Calculated properties

r2SCAN+rVV10 gives Co2ZrSe2I4 (P-3m1) a theoretical least direct gap of 0.84 eV. HSE06 hybrid DFT gives RbLiF2 (#15) a theoretical least direct gap of 8.59 eV. r2SCAN+rVV10 predicts that SrCu2Cl6 (#2) has a theoretical least direct gap of 1.27 eV. HSEsol predicts that Zr2BrCl3 (Pnma) has a theoretical least direct gap of 1.14 eV, a density of 4.19 g/cm³ and an energy above competing phases of 31 meV/atom. r2SCAN+U gives Rb2FeO4 (P-3m1) a theoretical least direct gap of 2.23 eV. HSE06 hybrid DFT gives Cs2AgBiF6 (#225) a theoretical least direct gap of 5.19 eV and a density of 5.45 g/cm³. HSE06 hybrid DFT gives Rb2SnCl6 (Fm-3m) a theoretical least direct gap of 3.79 eV. In the lab, it shows an optical gap of 4.42 eV (powder, diffuse reflectance). HSE06 hybrid DFT predicts that Ca2CoO4 (Pnma) has a theoretical least direct gap of 3.34 eV and a density of 3.32 g/cm³. HSE06 hybrid DFT gives Dy2O3 (R-3) (remark: 4f levels left out) a theoretical least direct gap of 5.77 eV. In experiments on Dy2O3 (Ia-3), the band gap is 5.0 eV. r2SCAN meta-GGA predicts that cesium tantalate (CsTaO3) (#12) has a theoretical least direct gap of 4.11 eV. HSE06 hybrid DFT predicts that Ba2ZnS3 (#12) has a theoretical least direct gap of 3.11 eV. When Ba2ZnS3 (Pnma) is measured, the band gap is 3.18 eV (powder, optical absorption spectrum). HSE06 hybrid DFT gives Si (P6122) a theoretical least direct gap of 2.45 eV. As measured, Si (diamond, Fd-3m) has a smallest direct gap of 3.3 eV (300 K). HSEsol gives glaserite-type rubidium lutetium double phosphate a theoretical least direct gap of 6.76 eV, a density of 4.72 g/cm³ and an energy above competing phases of -34 meV/atom. r2SCANh predicts that nickel(III) oxide (Ni2O3) (#148) has a theoretical least direct gap of 2.01 eV and a density of 6.15 g/cm³. When Ni2O3 (phase not stated) is measured, the density is 4.83 g/cm³. r2SCAN+rVV10 gives CsGaB2O5 (#43) a theoretical least direct gap of 5.05 eV. r2SCAN+rVV10 gives Bi2Fe4O9 (#55) a theoretical least direct gap of 1.64 eV. When Bi2Fe4O9 (Pbam) is measured, the smallest direct gap is 2.8 eV (film, optical). r2SCANh gives CaLa2ZrO6 (#14) a theoretical least direct gap of 5.87 eV, a density of 5.77 g/cm³ and an energy above competing phases of -1 meV/atom. r2SCAN+U predicts that NaMnWBr6 (#149) has a theoretical least direct gap of 3.74 eV. r2SCAN+U gives manganese antimonate (MnSb2O6) (#150) a theoretical least direct gap of 1.27 eV. When MnSb2O6 (P321) is measured, the band gap is 1.78 eV (nanostructure, photoacoustic spectroscopy). HSE06 hybrid DFT predicts that MnGaSb2O6 (P1) has a theoretical least direct gap of 2.50 eV. HSE06 hybrid DFT gives FrSrSb (#62) a theoretical least direct gap of 1.94 eV. r2SCANh gives silver thiophosphate (Ag3PS4) (#31) a theoretical least direct gap of 2.20 eV, a density of 4.66 g/cm³ and an energy above competing phases of -23 meV/atom. Experiment gives it a band gap of 2.43 eV (powder, diffuse reflectance). HSE06 hybrid DFT gives KCuF4 (#12) a theoretical least direct gap of 4.27 eV. HSE06 hybrid DFT predicts that lutetium chloride (LuCl3) (#167) has a theoretical least direct gap of 6.37 eV.